DFT results

According to HSE, Co2FeNi6 (space group C2/m) has a magnetic moment of 1.31 μB per atom.

At the r²SCAN level, MgLa$_{2}$TaO$_{6}$ (space group R$\bar{3}$, no. 148) (-1% biaxial strain in the (11-20) plane) shows a c lattice constant of 13.12 Å, a density of 7.673 g/cc, a mean NN distance of 2.104 Å, a shortest La nearest-neighbour distance of 2.414 Å, a longest La bond length in the first coordination shell of 2.430 Å and an out-of-plane strain ε$_{⊥}$ for the (11$\bar{2}$0) orientation of 0.774 %.

According to MS1, MgIn$_{2}$O$_{4}$ (magnesium indium oxide) (space group Cmce, no. 64) has a calculated minimum vertical band gap of 1.089 eV.

At the AM05 level, Rh$_{5}$Ag$_{3}$ (space group Pmm2, no. 25) (on the lattice of Co5Ag3) shows a density of states N(E) averaged over approximately E$_{F}$ ± 0.2 eV of 1.238 states/eV per atom.

According to GW (G₀W₀@r2SCAN), RbZnInCl$_{6}$ (space group P312, no. 149) (on the lattice of CsZnInCl6) has a calculated minimum vertical band gap of 6.490 eV.

At the HSE level, silicon-V shows a mean atomic volume of 14.8 Å³ per atom. Measurements on Si (Fd-3m) find a volume of 20.02 Å³/atom (300 K, diffraction).

At the PBEsol+DMFT level, Ni$_{4}$Sn$_{3}$Sb (space group C2/c, no. 15) shows a maximum long-time d-shell magnetic moment in the paramagnetic phase of 0.062 Bohr magnetons, a largest instantaneous d-shell magnetic moment of 0.966 Bohr magnetons and a mass enhancement factor of 1.216.

According to MACE-MPA-0 (machine-learned potential), CaTl2Bi2 (space group P63/mmc) has a bulk modulus B$_{0}$ of 20 GPa.

At the DFT-LDA level, WMn$_{2}$B$_{4}$ (space group Immm, no. 71) (+4.5% biaxial strain in the (010) plane) shows a magnetic moment of 0.47 μB per atom.

According to PBEsol+D3(BJ), C4H6N6Se3 (space group C2/c) has an orientationally averaged effective hole mass (harmonic average) of 1.897 mₑ.

According to r²SCAN, Nb$_{2}$SbO$_{7}$F (space group Cmmm, no. 65) (+1.5% biaxial strain in the (001) plane) has an orientationally averaged effective hole mass (harmonic average) of 2.296 mₑ, an elastic strain energy of 8.738 meV/atom and a mean biaxial stress (tension positive) of 7.958 GPa.

At the GGA-PBEsol level, TiTaIrNi$_{5}$ (space group Pmm2, no. 25) (-1% biaxial strain in the (010) plane) shows a calculated E$_{gap}$ of 0.00 eV.

According to r²SCAN, ZrCrN$_{2}$ (space group P$\bar{6}$, no. 174) has a calculated E$_{gap}$ of 0.00 eV.

According to r²SCAN, InGa$_{6}$Sb$_{7}$ (space group R3, no. 146) has an orientationally averaged effective hole mass (harmonic average) of 0.049 mₑ.

At the GGA-PBEsol level, Ti$_{2}$Cu$_{3}$Ni (space group Cmmm, no. 65) (on the lattice of Ti2Cu3Al) shows a density of states N(E) averaged over approximately E$_{F}$ ± 0.2 eV of 1.028 states/eV per atom, a spin polarization around the Fermi energy of 18.54 % and a max. atomic spin moment m$_{s}$ of 0.503 Bohr magnetons.

According to rev-vdW-DF2, MgCuO2 (space group No. 107) has a lowest zone-center optical phonon frequency (negative if imaginary) of 72.70 cm-1.

According to r²SCAN, FeCo2Pt5Ni2 (space group P2/m) has a bulk modulus B$_{0}$ of 230 GPa.

According to r²SCAN, SrAu$_{3}$Al$_{2}$ (space group P6/mmm, no. 191) (remark: doubtful) has a density of states N(E) averaged over approximately E$_{F}$ ± 0.2 eV of 0.346 states/eV per atom.

According to PET-OMat-S (machine-learned potential), Y$_{4}$SiGeTe$_{2}$ (space group Cmmm, no. 65) has a G$_{VRH}$ of 33.97 GPa, a Young's modulus (Voigt–Reuss–Hill average) of 86.81 GPa, a Poisson's ratio ν$_{H}$ in the Hill approximation of 0.278, a longitudinal sound speed in the polycrystalline material of 4.516 km/s, a v$_{t}$ (polycrystal) of 2.506 km/s and a θ$_{D}$ from the mean sound velocity of 276.0 K.

At the GGA-PBEsol level, W3Pb (space group Pm-3n) (+1% biaxial strain in the (111) plane) shows a mean atomic volume of 17.2 Å³ per atom.

According to HSE, KAuCdS$_{2}$ (space group P2/c, no. 13) (-0.5% uniaxial strain along [100]) has a calculated minimum vertical band gap of 3.492 eV, an orientationally averaged effective hole mass (harmonic average) of 0.906 mₑ, an elastic strain energy of 0.416 meV/atom and an applied uniaxial stress (σ > 0 for tension) of -0.129 GPa.

At the G0W0+BSE level, C$_{3}$H$_{12}$AlN (space group R3m, no. 160) (at 3 GPa) shows a binding energy E$_{b}$ of the lowest-energy direct exciton of 1.621 eV, an excitation energy of the lowest-lying bright excitonic state of 6.503 eV and a refractive index at 589 nm including excitonic effects of 1.675.

According to MACE-MPA-0 (machine-learned potential), HfScRu (space group Pmmm, no. 47) (+0.75% uniaxial strain along [010]) has an elastic strain energy of 0.433 meV/atom and an applied uniaxial stress (σ > 0 for tension) of 0.995 GPa.

At the PET-OMat-S (machine-learned potential) level, Pd$_{4}$GeSi (space group P4/mmm, no. 123) shows a second-order elastic constant C$_{44}$ of 46.37 GPa, a Poisson's ratio ν$_{H}$ in the Hill approximation of 0.368, a longitudinal sound speed in the polycrystalline material of 4.664 km/s, a v$_{t}$ (polycrystal) of 2.132 km/s and a θ$_{D}$ from the mean sound velocity of 282.1 K.